Calculated properties

r2SCAN+SOC gives In4NPAs2 (P3m1) (+3% biaxial strain in the (10-10) plane) a density of states within about 0.2 eV of the Fermi level of 0.089 states/eV per atom, an energy relative to the unstrained cell of 15.85 meV/atom and a mean in-plane stress, positive in tension of 3.405 GPa.
HSE03 predicts that trigonal HfMoSi₂C₄ (P3m1, no. 156) has a volume of 12 Å³ per atom.
HSE06 predicts that tetragonal MgLu₂SiO₆ (I4/m, no. 87) (remark: doubtful: it includes the strain energy of another functional's geometry) has a formation energy of -3.2 eV per atom.
PET-OMat-S (machine-learned potential) gives trigonal SrCa₂Mg₆Sb₆ (P3̄1m, no. 162) a transverse speed of sound in a polycrystal of 2.510 km/s and an elastic Debye temperature of 268.1 K.
HSE06 gives orthorhombic InAgSn₈ (C222, no. 21) (on the lattice of AgAuSn8) a calculated band gap of 0.0 eV.
LAK gives hexagonal Zr₃PtGa₅ (P6̄2m, no. 189) a density of states within about 0.2 eV of the Fermi level of 0.528 states/eV per atom.
rMS-RPBEl gives cubic PtAu₃Al₈ (Pm3̄m, no. 221) (remark: doubtful) a density of states within about 0.4 eV of the Fermi level of 0.386 states/eV per atom and an energy of mixing from AuAl2 and PtAl2 in the Fm-3m structure of 1.427 meV/atom.
RPA@r2SCAN predicts that Cr2Ni (Fd-3m) (remark: doubtful: it includes the strain energy of another functional's geometry) has a formation energy of 0.4 eV per atom.
MACE-MPA-0 (machine-learned potential) gives tetragonal SrZn₃Ga (I4mm, no. 107) (remark: without LO-TO splitting) a highest zone-center phonon frequency of 147 cm⁻¹.
r2SCAN+SOC predicts that trigonal Mg₂PbS₃ (P3̄m1, no. 164) has a hole mass (harmonic mean over directions) of 0.413 m_e.
r²SCAN predicts that orthorhombic Si₅C₃ (Amm2, no. 38) (at 16 GPa) has a density of states within about 0.2 eV of the Fermi level of 0.247 states/eV per atom.
HSE06 gives Na2CdZrO4 (I-4) (remark: without LO-TO splitting) a highest zone-center phonon frequency of 720 cm⁻¹.
r²SCAN gives rhombohedral RbK₂LuBr₆ (R3, no. 146) a density of 3.474 g/cm³, a mean distance to the nearest neighbour of 2.917 Å, a lattice constant a of 8.062 Å, a lattice constant c of 20.84 Å and a mean distance from the Lu site to its 6 nearest neighbours of 2.758 Å.
r²SCAN predicts that tetragonal lanthanum oxytelluride (I4/mmm, no. 139) (+1.5% uniaxial strain along [110]) has a volume of 23 Å³ per atom. Experimentally, unstrained La2O2Te (I4/mmm) has a volume of 22.26 Å³/atom (diffraction).
HSE12 gives hexagonal VFeSb (P6₃/mmc, no. 194) a density of states within about 0.2 eV of the Fermi level of 0.149 states/eV per atom.
HISS gives monoclinic AgSe (C2/m, no. 12) (remark: doubtful: it relaxed to a cell whose proportions differ from the given one's by over 8%) a density of states within about 0.4 eV of the Fermi level of 0.167 states/eV per atom.
optPBE-vdW predicts that cubic rubidium auride (Fm3̄m, no. 225) has a volume of 44 Å³ per atom. As measured, RbAu (Pm-3m) has a volume of 34.64 Å³/atom (diffraction).
WC predicts that rhombohedral Mg₂RuGa₃ (R3̄m, no. 166) (-3% biaxial strain in the (0001) plane) has a density of states within about 0.2 eV of the Fermi level of 0.366 states/eV per atom, an energy relative to the unstrained cell of 18.32 meV/atom and a mean in-plane stress, positive in tension of -6.247 GPa.
PBEsol gives cubic Mg₃NiO₄ (Pm3̄m, no. 221) (+1.5% uniaxial strain along [110]) a volume of 9 Å³ per atom.
LDA gives monoclinic Zr₂HgI₂Br₂ (C2/m, no. 12) (remark: doubtful: it relaxed to a cell whose proportions differ from the given one's by over 8%) a formation energy of -1.3 eV per atom.
r²SCAN predicts that monoclinic Cs₂TlInTe₂ (Pm, no. 6) (1 + 1 superlattice) has a density of 5.078 g/cm³, a mean distance to the nearest neighbour of 3.335 Å, a lattice constant a of 6.593 Å, a lattice constant b of 4.908 Å, a lattice constant c of 8.490 Å and a β of the conventional cell of 90.00 °.
rev-vdW-DF2 gives tetragonal Nb₄W (I4/m, no. 87) (+1.5% biaxial strain in the (001) plane) a volume of 18 Å³ per atom.
PBEsol predicts that hexagonal NaICl₂ (P6₃/mmc, no. 194) has a formation energy of -1.1 eV per atom.
r²SCAN gives rhombohedral Ir₄Sb₄TeSe₃ (R3, no. 146) a formation energy of -0.5 eV per atom.